With TASK, we obtain for rock-salt ZnO (-1.5% uniaxial strain along [111]) a conduction-band effective mass of 0.25 m_0. In experiments on unstrained ZnO (hexagonal (C6v), P63mc), the electron mass is 0.28 m_e (single crystal).
With r2SCAN+D3(BJ), we obtain for Hf2VS2Se4 [P-3m1] (+1.6% uniaxial strain along [0001]) a mean transverse normal strain of -0.114 %.
With rev-vdW-DF2, we obtain for YPb3 [Pm-3m] a volume per atom of 30 Å³/atom. Experimentally, it has a volume of 27.89 Å³/atom (diffraction).
With GGA-PBEsol, we obtain for YSb2O4Cl [P4/mmm] a lowest optical phonon frequency at Γ (imaginary shown as negative) of 70.73 cm-1.
Calculations on Ru2Ni6Si3Ge [Pm] (+1% biaxial strain in the (100) plane, other dimensions held) with GGA-PBEsol yield a DOS within ~0.4 eV of EF of 0.629 states/eV per atom, a strain energy per atom of 3.643 meV/atom and an average in-plane normal stress (+ tensile, − compressive) of 4.950 GPa.
With LAK, we obtain for Pt5Ni [Cmmm] a magnetic moment per atom of 0.5 μB per atom.
With HSE06, we obtain for ScCo2 [Fd-3m] (remark: doubtful: the cell isn't fully relaxed) a magnetic moment per atom of 0.9 μB per atom.
With GGA-PBEsol, we obtain for Sc4IrCu3 [I4/mmm] (I4/mmm order with 42% unlike pairs) an E_f of -0.5 eV atom⁻¹.
Calculations on Mo3Al3Co2 [Pmm2] with r²SCAN yield a magnetic moment per atom of 0.2 μB per atom.
With SG4, we obtain for TiMo8 [I4/mmm] a volume per atom of 15 Å³/atom.
With BLYP, we obtain for SnO2 [Fd-3m] (-3.6% uniaxial strain along [110]) a strain energy per atom of 8.533 meV/atom and a uniaxial stress (+ tensile, − compressive) of -4.732 GPa.
Calculations on In6S7 [P21/m] (-0.75% biaxial strain in the (010) plane) with r²SCAN yield a volume per atom of 23 Å³/atom. In experiments on unstrained In6S7 (P21/m), the volume is 22.86 Å³/atom (diffraction).
Calculations on FeCo3Pt [P21/m] (+0.75% biaxial strain in the (001) plane) with GGA-PBEsol yield a d_max from Co to its first coordination shell of 2.769 Å and a strain perpendicular to the (001) plane of -0.797 %.
Calculations on KAg3CdC6N6 [P312] with MS1 yield a conduction-band effective mass of 0.61 m_0.
Calculations on C2H7N3O2 [P-1] (at 1 GPa) with LDA yield a calculated band gap of 3.5 eV.
Calculations on FePtPd14 [Amm2] with HSE06 (remark: doubtful: it includes the strain energy of another functional's geometry) yield an E_f of -0.1 eV atom⁻¹.